Simulation summary

## Li<sub>2</sub>TiWO<sub>6</sub> (R3)
PBEsol+U results
harmonic mean of the directional hole effective masses: 1.913 m₀

## Tl<sub>2</sub>Te<sub>5</sub> (I4/m)
SCAN results
calculated direct band gap: 0.405 eV

## ordered W<sub>0.25</sub>Mo<sub>0.75</sub>S<sub>2</sub> (Imm2), -3% [001] uniaxial strain
rev-vdW-DF2 results
strain-induced change in total energy: 11.55 meV per atom
uniaxial tensile stress (negative in compression): -6.890 GPa

## CuZn<sub>2</sub>InSe<sub>4</sub> (I-42m)
DFT (PBE) results
calculated bandgap: 0.18 eV

## SnPbZrTiO<sub>6</sub> (Imm2), biaxial ε<sub>∥</sub> = -1.2%, (001) plane
r2SCAN meta-GGA results
harmonic mean of the directional hole effective masses: 0.619 m₀
strain-induced change in total energy: 1.271 meV per atom
mean biaxial stress (tension positive): -1.224 GPa

## LiFeSi<sub>2</sub>O<sub>6</sub> (C2/c)
PBE+U results
a-axis lattice constant: 9.797 Å
cell length b: 8.816 Å
cell length c: 5.360 Å
β angle of the conventional unit cell: 110.6 degrees
observed: a = 9.664, b = 8.66, c = 5.293 Å (powder, 295 K, X-ray diffraction, on the paper's own axes)

## perovskite KTaO<sub>3</sub>, ε<sub>biax</sub> = -3% in the (001) plane, all other strains zero
r2SCAN meta-GGA results
wavenumber of the lowest-lying optical phonon at the Brillouin zone centre (negative if imaginary): -121.0 1/cm

## CuGaBTe<sub>4</sub> (I-4), -2% [001] uniaxial strain
PET-OMAD-S (machine-learned potential) results
volume: 24.9 Å3/atom

## ordered Sn<sub>0.25</sub>Si<sub>0.75</sub> (R-3m)
DFT-LDA results
calculated density: 3.711 g/cm³
mean nearest-neighbour distance: 2.418 Å
a-axis lattice constant: 8.028 Å
cell length c: 9.762 Å
mean Sn-site bond distance (CN = 4): 2.564 Å

## cubic perovskite PbSnO3 (Pm-3m)
SevenNet-l3i5 (machine-learned potential) results
volume: 14.0 Å3/atom
observed: PbSnO3 (Fd-3m): volume = 15.39 Å³/atom (diffraction)

## Se (P3<sub>1</sub>21), biaxial ε<sub>∥</sub> = -3%, (0001) plane
PBEsol+D3(BJ) results
calculated bandgap: 0.00 eV
observed: unstrained Se (P3121): band gap = 1.8 eV (298 K)

## HfTiVN<sub>3</sub> (P-3m1), 33% unlike-species pairs, P-3m1 ordering
r2SCAN+rVV10 results
remark: doubtful: it includes the strain energy of another functional's geometry
formation energy: -1.76 eV/atom

## Sb<sub>2</sub>Se<sub>3</sub>, 2D sheet
DFT-LDA results
calculated bandgap: 0.78 eV

## ordered Sn<sub>0.25</sub>Si<sub>0.5</sub>Ge<sub>0.25</sub>O<sub>2</sub> (P1)
HSE06@PBE results
calculated direct band gap: 5.138 eV

## NbS<sub>2</sub> (R3m), at a pressure of 8 GPa
SCAN results
density of states within about 0.2 eV of the Fermi energy: 0.765 states/eV per atom
⟨v<sub>F</sub>⟩: 2.885 10⁵ m/s

## RuFe (Cmmm)
DFT-LDA results
net spin moment: 1.52 Bohr magnetons per atom

## MgCd5S6 (P31m)
GLLB-SC results
electron effective mass: 0.21 m₀

## Cs<sub>4</sub>SeS<sub>4</sub> (P-43m), ε<sub>biax</sub> = +4.5% in the (111) plane, all other strains zero
DFT (PBEsol) results
strain-induced change in total energy: 11.02 meV per atom
mean biaxial stress (tension positive): 0.919 GPa

## MgCdZnO<sub>3</sub> (Imm2)
DFT (PBE) results
remark: doubtful
low-frequency dielectric constant: 9.9

## GePb<sub>8</sub>C (Imm2)
DFT (PBE) results
calculated density: 8.074 g/cm³
mean nearest-neighbour distance: 2.808 Å
a-axis lattice constant: 4.189 Å
cell length b: 4.644 Å
cell length c: 36.84 Å
mean Pb-site bond distance (CN = 4): 2.967 Å

## NaCl-type LaN, -2.4% [001] uniaxial strain
MACE-MPA-0 (machine-learned potential) results
volume: 18.5 Å3/atom
observed: unstrained LaN (Fm-3m): volume = 18.50 Å³/atom (diffraction)

## GeSi2O6 (C222), +3% biaxial strain in the (010) plane
SevenNet-l3i5 (machine-learned potential) results
volume: 15.2 Å3/atom

## ordered Si<sub>0.375</sub>Ge<sub>0.625</sub> (P-43m)
DFT-LDA results
volume: 21.5 Å3/atom

## In2GaAl3N6 (Cm), -3.6% biaxial strain in the (001) plane, other dimensions held
DFT (PBE) results
mean nearest-neighbour distance: 1.909 Å
minimum first-shell distance around Ga: 1.924 Å
maximum distance from Ga to its first-shell neighbors: 1.993 Å